rutile-type cobalt(II) fluoride | HSE06 | net magnetic moment 0.0 μB/atom
potassium perrhenate (KReO₄) (space group I4₁/amd) | r²SCAN | volume 19 Å³/atom; vs experimental value: KReO4 (I41): volume = 16.84 Å³/atom (diffraction)
lithium tellurite (Li₂TeO₃) (space group C2/c) | r²SCAN+rVV10 | formation energy -1.8 eV/atom
ScZrPt₂ (space group P3̄m1) | PBEsol | volume 18 Å³/atom
skutterudite Rh₂Ge₃Se₃ | HSE06 | theoretical band gap 1.0 eV
Li₅AgSi₂ (space group P4̄m2) | isotropic Eliashberg theory in r²SCAN | superconducting temperature by isotropic Eliashberg theory 0.5 K
Cu₂AlRhO₄ (space group P2/m) | DD-r²SCANH with spin-orbit coupling | theoretical band gap 2.4 eV
TiPd3 (space group P63/mmc) | r²SCAN, from the optical spectrum | plasma energy of the free electrons 2.84 eV
Ti₂CN (space group Fd3̄m) | r²SCAN | net magnetic moment 0.0 μB/atom
RbFeZnAs2 (space group I-4m2) | r²SCAN | density-of-states mass of the electrons 1.17 mₑ | electron mass in the lightest direction 1.11 mₑ | electron mass in the heaviest direction 1.81 mₑ | electrons' distance to the next band at their edge 0.24 eV | density-of-states mass of the holes 0.54 mₑ | hole mass in the lightest direction 0.44 mₑ
GaTeCl (space group Pnnm) | r²SCAN+D4 | lowest optical vibration at Γ 21 cm⁻¹ | highest vibration at Γ, with the longitudinal shift 382 cm⁻¹
ZrGa2 (space group Cmmm) | r²SCAN | volume 18 Å³/atom; vs experimental value: volume = 17.69 Å³/atom (diffraction)
SrIrN (space group P4₂/mmc) | r²SCAN+D3 | net magnetic moment 0.0 μB/atom
Pd₂GeSiSe₂ (space group Pc) | r²SCAN+rVV10 | theoretical band gap 0.1 eV
SnP₂S₆ (space group R3) | a calculation of effective masses (r²SCAN on HSE06's structure, without spin-orbit coupling) (remark: or more) | hole mass in the heaviest direction 50 mₑ
Ni3InPb2 (space group P6/mmm) | r²SCAN | volume 18 Å³/atom
Te₂Se (space group C2) | optB86b-vdW | volume 30 Å³/atom
Zr₇B₁₀N₂ (space group R3̄m) | PBEsol, Reuss's bound at 300 K | Reuss bulk modulus at 300 K by PBEsol 245.4 GPa
AlO(OH) (space group Pmn21) | r²SCAN+rVV10, at 0 K, by one route | spontaneous polarisation 32.0 μC/cm²
neodymium oxybromide (NdOBr) (space group P4/nmm) | r²SCAN+rVV10 (remark: 4f moments left out) | net magnetic moment 0.0 μB/atom
TiRh₃ (space group Pm3̄m) | r²SCAN, for the best-conducting or the mean polarisation | energy of the lowest plasmon for the best-conducting or the mean polarisation 9.71 eV
CsPd₂Sb₂ (space group C2/m) | r²SCAN | phonon-limited resistivity at 300 K along the best direction in r2SCAN 35.02 μΩ cm | ratio of the highest to the lowest resistivity by direction in r2SCAN 22.57 | phonon-limited resistivity at 77 K by Ziman's formula in r2SCAN 12.29 μΩ cm | rise of the phonon-limited resistivity with temperature at 300 K in r2SCAN 0.342 % per K | Drude lifetime of the electrons at 300 K in r2SCAN 9.0 fs | plasma energy in r2SCAN 3.11 eV
Ca₂ZnWN₄ (space group I4̄) | r²SCAN | theoretical band gap 3.2 eV
NaLiF2 (space group P-4m2) | r²SCAN+rVV10 | density 2.24 g/cm³ | energy above competing phases 135 meV/atom | cohesive energy 4.09 eV/atom